We ran GGA-PBEsol on rhombohedral intermetallic Nb6Pd7 (space group #166) and found that its volume is 16.0 Å³/atom.

We ran GGA-PBEsol on α-trizinc diphosphide and found that its volume is 17.8 Å³/atom. Experimentally, it has a volume of 18.59 Å³/atom (diffraction).

When Cr3Ge (space group Pm-3n) (-3% biaxial strain in the (111) plane) is calculated with GGA-PBEsol, the volume is 11.2 Å³/atom.

We ran BEEF-vdW on triclinic C18H12Br4 (space group #2) (under 2 GPa pressure) and found that its volume is 12.2 Å³/atom.

We ran HSE06 hybrid DFT on tetragonal barium scandium oxide (Ba2Sc2O5) (space group #123) and found that its volume is 15.7 Å³/atom.

We ran r2SCAN meta-GGA on anatase HfO2 (space group I41/amd) and found that its volume is 13.8 Å³/atom. Experiment gives HfO2 (P21/c) a volume of 11.53 Å³/atom (diffraction).

When cubic cesium gold iridium chloride (Cs2AuIrCl6) (space group #225) is calculated with SevenNet-l3i5 (machine-learned potential), the volume is 27.9 Å³/atom.

We ran GGA-PBEsol on tetragonal sodium lutetium rhodium antimonide (NaLuRhSb) (space group #111) and found that its volume is 20.2 Å³/atom.

When triclinic C6H14N2O10 (space group #2) is calculated with rVV10, the volume is 8.3 Å³/atom. Experiment gives it a volume of 8.50 Å³/atom (93 K, diffraction).

We ran r2SCAN meta-GGA on orthorhombic ordered MgSe0.125Te0.875 (space group #42) ((100)-plane biaxial strain: -1.5%) and found that its volume is 32.1 Å³/atom.

We ran GGA-PBEsol on ZrTa3Pt2Ge4 (space group Cm) (+1% uniaxial strain along [001]) and found that its volume is 16.6 Å³/atom.

We ran r2SCAN meta-GGA on rhombohedral RbBrF2 (space group #166) and found that its volume is 26.9 Å³/atom.